Computed values

compound & space group & case & method & electron work function [eV] & experimental value \\
\hline
AlLiSi & P4/nmm, no. 129 & (001) surface, 6.6 Å thin film & rev-vdW-DF2 & 3.47 & - \\
FeCo & - & (110) film, ≈8-Å-thick layer & LDA & 4.43 & - \\
WC-type NbN & - & (11-20) surface, 8.9 Å thin film & GGA-PBE & 4.09 & NbN (phase not stated): work function = 3.92 eV \\
Nb3Ti2CN4 & Immm, no. 71 & (010) surface, 6.5 Å thin film & GGA-PBEsol & 3.12 & - \\
MoC & - & (11-20) film, ≈7-Å-thick layer & r²SCAN & 4.21 & - \\
rock salt ScSb & Fm-3m, no. 225 & (001) surface, 5.9 Å thin film & GGA-PBEsol & 4.28 & - \\
AlCo & R-3m, no. 166 & (10-10) surface, 5.5 Å thin film & GGA-PBE & 4.23 & - \\
FeCoNi & Imm2 & (100) surface, 4.8 Å film & LDA & 4.68 & - \\
Fe3Si & Fm-3m, no. 225 & (110) surface, 7.8 Å thin film & GGA-PBEsol & 4.91 & - \\
Au & Fm-3m & (110) surface, 10.1 Å film & GGA-PBEsol & 5.08 & work function = 5.37 eV (fcc, (110) face) \\
Ge4Si3C & Cm, no. 8 & (010) surface, 7.5 Å thin film & GGA-PBEsol & 4.55 & - \\
WHf & Cmmm, no. 65 & (100) surface, 6.7 Å thin film & LDA & 3.83 & - \\
CuCoSi2 & - & (010) film, thickness t ≈ 11 Å (ordered-cell indices) & GGA-PBEsol & 4.07 & - \\
NiCoHfSi2 & I-4m2, no. 119 & (100) surface, 7.4 Å thin film & GGA-PBE & 4.16 & - \\
TiNbSi2 & Cmmm & (010) surface, 6.7 Å film & GGA-PBEsol & 3.92 & - \\
MoW2Si6 & C2/m, no. 12 & (100) surface, 3.9 Å thin film & r2SCAN+SOC & 4.77 & - \\